When BN (hexagonal (layered), P63/mmc) is measured, the smallest direct gap is 6.42 eV (film, 300 K, photocurrent excitation spectroscopy). HSE06@PBE predicts that a (110)-oriented c-BN surface (7.6 Å slab) has a computed E_g (direct) of 4.664 eV.
HSE06@PBE predicts that NbTaMgO6 (space group P-421m) has a computed E_g (direct) of 4.362 eV.
PW91 gives the (11-20) surface of Pb5S3SeTe (space group R3m) (8.6 Å film) a computed E_g (direct) of 1.210 eV.
hybrid DFT (HSE06) gives a (110)-oriented half-Heusler SnAuY surface (4.7 Å slab) a computed E_g (direct) of 0.790 eV.
When bulk RuSbTe (P21/c) is measured, the band gap is 0.5 eV (thermal gap, from data above 500 K, resistivity vs temperature). hybrid DFT (HSE06) predicts that the (001) surface of arsenopyrite-type RuSbTe (space group P21/c) (6.1 Å film) (remark: doubtful: the gap is so narrow that the bands may be crossed or inverted) has a computed E_g (direct) of 0.177 eV.
As measured, ZnGeP2 (I-42d) has a smallest direct gap of 2.34 eV (chalcopyrite, 298 K, at Gamma). DFT (PBE) predicts that chalcopyrite ZnGeP2 (space group I-42d) has a computed E_g (direct) of 1.171 eV.
Measurements on bulk GeS (Pnma) find a smallest direct gap of 1.59 eV (single crystal, 295 K, photoreflectance). HSEsol predicts that the (11-20) surface of GeS (space group R3m) (11.3 Å film) (remark: doubtful: the cells may differ in a second way, such as a distortion that only some of them made, so their differences needn't come from the stated change) has a computed E_g (direct) of 1.194 eV.
PBE0@PBE gives the (11-20) surface of rhombohedral CsGeBr3 (space group R3m) (4.0 Å film) a computed E_g (direct) of 4.527 eV.
DFT (PBEsol) predicts that Cd3MgO4 (space group Amm2) has a computed E_g (direct) of 0.287 eV.
PBE+D3 predicts that a sheet of Sb2Te3 (space group R-3m) (number of layers: 3) has a computed E_g (direct) of 0.232 eV.
Experiment gives TaYO4 (C2/c) a band gap of 5.0 eV (transmittance). PBE0@PBE gives M'-TaYO4 (space group P2/c) a computed E_g (direct) of 7.083 eV.
DFT (PBE) predicts that a (100)-oriented GeSiO4 surface (space group Pmn21) (4.2 Å slab) has a computed E_g (direct) of 0.306 eV.
When bulk SnS2 (CdI2 type, P-3m1) is measured, the smallest direct gap is 2.88 eV (single crystal, forbidden direct transitions, optical absorption). hybrid DFT (HSE06) gives a sheet of 2H-SnS2 (number of layers: 2) a computed E_g (direct) of 2.568 eV.
HSE06@PBE gives a sheet of 1T-PtS2 (number of layers: 2) a computed E_g (direct) of 1.986 eV.
Measurements on GaSe (R3m) find a band gap of 3.0 eV (film, doped, 2 layers, 77 K, Scanning tunnelling spectroscopy). DFT-LDA predicts that a sheet of gamma-GaSe (number of layers: 3) has a computed E_g (direct) of 1.205 eV.
Experimentally, Bi2Se3 (tetradymite-type, 2 quintuple layers, R-3m) has an optical gap of 0.8 eV (few layers, film, 2 layers, optical absorption). DFT (PBEsol) gives a sheet of paraguanajuatite (Bi2Se3) (number of layers: 2) a computed E_g (direct) of 0.540 eV.
HSE06@PBE predicts that ZnCd2MgS4 (space group Cm) has a computed E_g (direct) of 2.714 eV.
AM05 gives a (100)-oriented Zn4HgSe4Te surface (space group Imm2) (4.2 Å slab) a computed E_g (direct) of 2.037 eV.
DFT (PBE) predicts that a (100)-oriented InScYN3 surface (space group Imm2) (10.0 Å slab) (remark: doubtful: the gap is so narrow that the bands may be crossed or inverted) has a computed E_g (direct) of 0.029 eV.
HSE06@PBE predicts that the (101) surface of RbInTe2 (space group I4/mcm) (5.6 Å film) has a computed E_g (direct) of 2.788 eV.
In the lab, GeO2 (P3121) shows a band gap of 6.6 eV (hexagonal, quartz type). hybrid DFT (HSE06) gives alpha-quartz GeO2 (space group P3121) a computed E_g (direct) of 5.135 eV.
In the lab, InTe (P63/mmc) shows a band gap of 1.8 eV (film, 2 layers, scanning tunnelling spectroscopy). hybrid DFT (HSE06) gives a sheet of InTe (space group R3m) (1L) a computed E_g (direct) of 2.401 eV.
DFT (r2SCAN) predicts that AlScN2 (space group R3m) has a computed E_g (direct) of 3.560 eV.
HSE06@PBE predicts that NbNaS2 (space group P63/mmc) has a computed E_g (direct) of 1.834 eV.
PBE0@PBE predicts that Sn2SSe (space group Pmc21) has a computed E_g (direct) of 1.865 eV.
BLYP+D3 gives the (11-20) surface of Zn2SSe (space group P3m1) (7.7 Å film) a computed E_g (direct) of 2.851 eV.
hybrid DFT (HSE06) predicts that Cr2WSi6 (space group C222) has a computed E_g (direct) of 1.365 eV.
HSEsol predicts that the (0001) surface of SrCd2As2 (space group P-3m1) (22.0 Å film) has a computed E_g (direct) of 0.956 eV.
As measured, AlN (F-43m) has a smallest direct gap of 5.93 eV (film, spectroscopic ellipsometry). GLLB-SC predicts that 3C-AlN has a computed E_g (direct) of 6.422 eV.
PBE+D3(BJ) gives a sheet of PtSnS4 (space group P2/m) (number of layers: 2) a computed E_g (direct) of 1.378 eV.
PW91 gives SnSiO4 (space group Cmmm) a computed E_g (direct) of 1.658 eV.
HSE06@PBE gives a (11-20)-oriented ZnMgSSe surface (space group R3m) (8.1 Å slab) a computed E_g (direct) of 3.530 eV.